{"formula": "CsH₂TeCl₈", "sg": "P1̄, #2", "xc": "r2SCAN+rVV10", "atomic volume [Å³/atom]": 25.6}
{"formula": "MgZnNiTi₃O₉", "sg": "P3, #143", "xc": "r2SCAN+U", "atomic volume [Å³/atom]": 10.2}
{"formula": "MoNi₁₂Sb₃", "sg": "P4/mmm, #123", "xc": "DFT-r2SCAN", "atomic volume [Å³/atom]": 12.4}
{"formula": "In₆Ga₂Bi", "sg": "C2/m, #12", "xc": "DFT-r2SCAN", "atomic volume [Å³/atom]": 25.9}
{"formula": "C₁₄H₁₀N₄", "sg": "P1̄, #2", "xc": "r2SCAN+rVV10", "atomic volume [Å³/atom]": 9.3, "expt.": "volume 9.92 Å³/atom (296 K, diffraction)"}
{"formula": "NbNi₅Zn₄", "sg": "P4/mmm, #123", "xc": "DFT-r2SCAN", "atomic volume [Å³/atom]": 12.1}
{"formula": "MgIn₂TiO₆", "sg": "R3, #146", "xc": "DFT-r2SCAN", "atomic volume [Å³/atom]": 11.4}
{"formula": "NaLiRuCl₆", "sg": "P3̄1c, #163", "xc": "DFT-r2SCAN", "atomic volume [Å³/atom]": 23.0}